{"formula": "Li3CrV4O8", "sg": "C2/m", "xc": "r2SCAN+U", "shear modulus [GPa]": 96, "Young's modulus [GPa]": 236}
{"formula": "chalcopyrite CdSiAs2", "xc": "r2SCAN, from the elastic constants", "longitudinal sound speed of a polycrystal [km/s]": 4.77, "shear sound speed of a polycrystal [km/s]": 2.63, "Debye temperature from the elastic constants [K]": 300}
{"formula": "Hg2ZnS3", "sg": "Cmc21", "xc": "HSEsol", "calculated least direct gap [eV]": 1.22, "calculated band gap with spin-orbit coupling [eV]": 1.21, "density [g/cm³]": 6.80, "energy above competing phases [meV/atom]": 5}
{"formula": "NbCu2", "sg": "#191", "xc": "phonons alone in r2SCAN, at 300 K", "mean free path of electrons at 300 K in r2SCAN, with any correction for spin-orbit coupling [nm]": 14.7, "phonon-limited resistivity at 300 K in r2SCAN, with any correction for spin-orbit coupling [μΩ cm]": 9.70}
{"formula": "Tc2MnGe", "sg": "Fm-3m", "xc": "r2SCAN", "net moment [μB/atom]": 0.00}
{"formula": "Y5SiTe4(310)", "sg": "#87", "xc": "r2SCAN+rVV10", "work function [eV]": 3.16}
{"formula": "Ag2TiIn(110)", "sg": "#225", "xc": "r2SCAN", "surface energy [J/m2]": 1.12}
{"formula": "Nb3Mo2", "sg": "I4/mmm", "xc": "r2SCAN+rVV10", "spin polarisation of the current, negative for the minority spin [%]": 0.00, "root-mean-square Fermi velocity [10⁵ m/s]": 7.56, "lowest plasma frequency of any direction [eV]": 6.47, "resistivity times mean free path [10⁻¹⁶ Ω m²]": 7.0, "resistivity times mean free path, along the best axis [10⁻¹⁶ Ω m²]": 6.3, "resistivity times mean free path, along the worst axis [10⁻¹⁶ Ω m²]": 9.2}
{"formula": "Sc5SbSe4", "sg": "Immm", "xc": "r2SCAN+rVV10", "volume [Å³/atom]": 21.2}
{"formula": "ScFeCo2", "sg": "#166", "xc": "r2SCAN", "volume [Å³/atom]": 13.6}
{"formula": "RuZn5", "sg": "#71", "xc": "r2SCAN", "net moment [μB/atom]": 0.00}
{"formula": "Ge2Te3", "sg": "#162", "xc": "r2SCAN+U+rVV10", "share of the heat-carrying phonons' scattering that is by four-phonon collisions at 300 K by the Boltzmann equation in r2SCAN+U [%]": 6.1, "free path beyond which half of the heat is carried at 300 K by the Boltzmann equation in r2SCAN+U [nm]": 30.7, "rise in the lattice thermal conductivity in r2SCAN+U with dispersion forces at 300 K with one isotope of each element [%]": 0.90}
{"formula": "CsY(SeO3)2(100)", "sg": "#205", "xc": "r2SCAN", "surface energy [J/m2]": 0.57}
{"formula": "In6ReO12", "sg": "R-3", "xc": "r2SCAN", "density [g/cm³]": 7.57, "energy above competing phases [meV/atom]": 42, "cohesive energy [eV/atom]": 4.71}
{"formula": "Zn2SiTe4", "sg": "#82", "xc": "vdW-DF3-opt2", "net moment [μB/atom]": 0.00}
{"formula": "Ag2CdGeTe4", "sg": "#82", "xc": "r2SCAN+rVV10 with the gap of HSE06, with independent particles", "film's extinction coefficient k at 633 nm": 1.68, "film's refractive index n at 633 nm": 2.97}
{"formula": "Te2Se3Br", "sg": "#2", "xc": "r2SCAN's bands fitted to HSE06's (with spin-orbit coupling)", "band gap of the bands used, in HSE06 with spin-orbit coupling [eV]": 1.16}
{"formula": "WC-type MoC", "xc": "r2SCAN", "ratio of the second-greatest to the greatest of the three principal plasma energies": 1, "share of sunlight that a flat surface absorbs [%]": 52, "transmittance of daylight through a film 200 nm thick [%]": 0.00, "plasmonic quality −ε1/ε2 at 555 nm": 0.00, "reflectance at 555 nm [%]": 49, "contrast of the reflectance between polarisations at 555 nm [points]": 6}
{"formula": "double perovskite Sr2InTaO6", "xc": "HSE06", "calculated band gap [eV]": 5.86, "experiment": "band gap = 3.84 eV (powder, diffuse reflectance)"}
{"formula": "trirutile CuTa2O6(110)", "xc": "r2SCAN", "work function [eV]": 6.18}
{"formula": "GdRuO4", "sg": "#15", "xc": "r2SCAN", "net moment [μB/atom]": 0.00}
{"formula": "Hg4ZnTe5", "sg": "R3m", "xc": "r2SCAN+rVV10", "bulk modulus [GPa]": 44}
{"formula": "NaBrF4", "sg": "I4/mcm", "xc": "HSE06+D3", "calculated band gap [eV]": 5.02}
{"formula": "CdSb-type ZnAs", "xc": "evGW0 from r2SCAN", "least direct gap by evGW0 [eV]": 1.38}
{"formula": "CaLaFeSbO6", "sg": "#4", "xc": "derived from displacements and Berry phases for the dielectric response (r2SCAN+U)", "mean frequency of the polar vibrations [cm⁻¹]": 187}
{"formula": "Sr7Bi23O40", "sg": "#12", "xc": "r2SCAN+rVV10", "energy of formation [eV/atom]": -1.64}
{"formula": "AlSiSe3", "sg": "#148", "xc": "r2SCAN", "volume [Å³/atom]": 23.7}
{"formula": "beta-La2WO6", "sg": "P212121", "xc": "HSE06", "net moment [μB/atom]": 0.00}
{"formula": "Sc2BiP", "sg": "P63/mmc", "case": "(10-12) surface", "xc": "r2SCAN+rVV10", "work function [eV]": 3.33}
{"formula": "InO(OH)", "sg": "#31", "case": "(110)-oriented surface", "xc": "r2SCAN+rVV10", "ionization energy [eV]": 6.79}
{"formula": "Ba2MnO4", "sg": "#139", "xc": "r2SCAN", "largest atomic moment [μB]": 2.47, "magnetisation [T]": 0.00, "lead of parallel spins over the best other order [meV per magnetic atom]": -46}
{"formula": "CaLaGe3", "sg": "#69", "case": "wavelength: 555, thickness: 200", "xc": "PBEsol, from the optical spectrum", "plasma energy of the free electrons [eV]": 2.08}